{"formula": "CdO", "sg": "Fm-3m", "case": "+1.2% biaxial strain in the (001) plane", "xc": "r2SCAN", "mean atomic volume [A^3/atom]": 13.2, "experiment": "unstrained CdO (Fm-3m): volume = 12.94 Å³/atom (diffraction)"}
{"formula": "In₂BiSbSe₄Te₂", "sg": "Cm", "xc": "HLE17", "calculated Eg [eV]": 0.72}
{"formula": "Nb2S", "sg": "P4/nmm", "case": "+3% uniaxial strain along [110], other dimensions held", "xc": "GFN1-xTB (tight binding)", "remark": "doubtful: it relaxed to a cell whose proportions differ from the given one's by over 8%", "softest optical mode frequency at q = 0 (negative if unstable) [1/cm]": -43.82}
{"formula": "Y2Ga2AlN5", "sg": "R3m", "xc": "PET-MAD-S 1.6 (machine-learned potential)", "mean atomic volume [A^3/atom]": 13.8}